Compound	Symmetry	System	Theory	Remark	Result	lab value
InPd$_{4}$BiSb$_{2}$	Cm, No. 8	Imm2 order	HSE06	-	calculated bandgap 0.00 eV	-
AgCuCoSn	Pmmm	-	r2SCAN	-	wavenumber of the lowest-lying optical phonon at the Brillouin zone centre (negative if imaginary) 74.20 cm^-1	-
AuCd$_{2}$SnBi	P3m1, No. 156	-	MACE-MPA-0 (machine-learned potential)	without LO-TO splitting	top zone-centre optical mode 106 cm^-1	-
LaZn$_{3}$Al	I4mm, No. 107	-	PET-OMat-S (machine-learned potential)	-	G$_{H}$ 34.44 GPa; modulus of elasticity (Hill average) 88.19 GPa; elastic stiffness constant C$_{11}$ 119.7 GPa; elastic stiffness constant C$_{12}$ 27.94 GPa; elastic stiffness constant C$_{13}$ 54.00 GPa; elastic stiffness constant C$_{33}$ 90.60 GPa	-
Ba$_{4}$Ga$_{6}$O$_{12}$S	I$\bar{4}$3m, No. 217	-	SevenNet-l3i5+D3(BJ) (machine-learned potential)	without LO-TO splitting	top zone-centre optical mode 783 cm^-1	-
Co$_{4}$Zn$_{3}$Sn	I4/mmm, No. 139	-	SevenNet-0 (machine-learned potential)	-	bulk modulus K 161 GPa	-
WSTe	P2/m, No. 10	-	r2SCAN+rVV10	-	calculated bandgap 0.00 eV	-
FeIr$_{4}$Cd$_{3}$	P4/mmm, No. 123	-	HSE06	-	bulk modulus K 194 GPa	-
VMn$_{2}$Si	P4/mmm, No. 123	+3% biaxial strain in the (001) plane, other dimensions held	vdW-DF2	-	orbital contribution to the magnetic moment of the most magnetic element 0.015 μ_B; E$_{strain}$ 29.44 meV atom⁻¹; ⟨σ$_{∥}$⟩ (tension positive) 12.51 GPa	-
Co$_{3}$CuAl$_{2}$	P3m1, No. 156	at 3 GPa	PBEsol	-	average volume per atom 11.5 Å³ per atom	-
SrCu$_{3}$Al$_{2}$	P6/mmm, No. 191	-	SevenNet-0 (machine-learned potential)	-	wavenumber of the lowest-lying optical phonon at the Brillouin zone centre (negative if imaginary) 66.44 cm^-1	-
Pt2Al3	P63/mmc	at 6 GPa	MS-B86bl	-	average volume per atom 16.4 Å³ per atom	-
Hf3Nb3Ir2	Pmm2	-	LDA	doubtful: it includes the strain energy of another functional's geometry	ΔH$_{f}$ -0.47 eV per atom	-
Sc6Al2O	Fm-3m	-	PET-OMat-S (machine-learned potential)	-	average volume per atom 19.2 Å³ per atom	-
SC16 GaAs	-	+1.6% biaxial strain in the (001) plane	r2SCAN	-	E$_{strain}$ 4.792 meV atom⁻¹; ⟨σ$_{∥}$⟩ (tension positive) 2.267 GPa	-
Rh$_{5}$Co	P4/mmm, No. 123	-1% uniaxial strain along [001]	PBEsol	-	average transverse strain 0.330 %	-
Pb$_{3}$SnS$_{4}$	C2/m, No. 12	C2/m order with 46% unlike pairs	HSE06	-	average volume per atom 26.1 Å³ per atom	-
SrZnO$_{2}$	R$\bar{3}$m, No. 166	-1% biaxial strain in the (10-10) plane	HSE06	-	calculated lowest direct bandgap 4.448 eV; harmonic mean of the directional hole effective masses 1.357 m_0; E$_{strain}$ 1.863 meV atom⁻¹; ⟨σ$_{∥}$⟩ (tension positive) -1.450 GPa	SrZnO2 (Pnma): band gap = 3.95 eV (nanostructure, optical absorption edge)
TiTaNi$_{2}$Al$_{4}$	Pmm2, No. 25	-	HSE06	-	average volume per atom 14.3 Å³ per atom	-
Fe$_{3}$CoNi$_{8}$	Cmmm, No. 65	+0.5% biaxial strain in the (001) plane	PBEsol	-	distance from iron to the furthest atom in its first coordination sphere 2.477 Å; lattice strain perpendicular to the (001) planes -0.550 %	-
MnAu$_{9}$Cu$_{2}$	P4/mmm, No. 123	at 10 GPa	r2SCAN	-	total magnetic moment per atom 0.38 μB per atom	-
Lu$_{3}$O	P6$_{3}$22, No. 182	-	HSE06	-	density of states N(E) averaged over approximately E$_{F}$ ± 0.2 eV 0.787 states/eV per atom	-
Rb$_{2}$TcF$_{6}$	P$\bar{3}$m1, No. 164	-	LDA	-	calculated bandgap 0.00 eV	-
IrRh8RuV2	C2/m, No. 12	sheared by +2.4% between the [100] and [010] axes	HSE12s	-	calculated bandgap 0.00 eV	-
Sn$_{3}$SSe$_{2}$Te$_{3}$	P3m1, No. 156	on the lattice of Pt3SSe2Te3	N12	doubtful	density of states N(E) averaged over approximately E$_{F}$ ± 0.2 eV 0.385 states/eV per atom	-
Sr4ZnCdO6	C2/m	at 4 GPa	vdW-DF-cx	-	calculated lowest direct bandgap 1.030 eV	-
RbIrSbO6	P312	+3.6% shear strain between [11-20] and [0001]	vdW-DF-C09	-	density of states N(E) averaged over approximately E$_{F}$ ± 0.2 eV 0.692 states/eV per atom; spin polarisation near the Fermi level 34.20 %; largest local spin magnetic moment μ$_{spin}$ 0.661 μ_B	-
CuMgO2	I4mm, #107	-	r2SCAN+D3(BJ)	doubtful; without LO-TO splitting	top zone-centre optical mode 713 cm^-1	-
C$_{9}$H$_{5}$N	P$\bar{1}$, No. 2	+0.75% biaxial strain in the (001) plane	HLE16	doubtful	harmonic mean of the directional hole effective masses 4.899 m_0	-
BaSrS$_{2}$O$_{8}$	P$\bar{3}$m1, No. 164	-	LDA	doubtful	harmonic mean of the directional hole effective masses 2.250 m_0	-
Ti$_{4}$InO$_{3}$	P6$_{3}$/mmc, No. 194	on the lattice of Ti4InN3	r2SCAN	-	average nearest-neighbor distance 2.224 Å; O-site bond length averaged over the 6 nearest neighbours 2.131 Å	-
C$_{8}$H$_{12}$O$_{4}$	P$\bar{1}$, No. 2	-	rVV10	doubtful	harmonic mean of the directional hole effective masses 2.481 m_0	-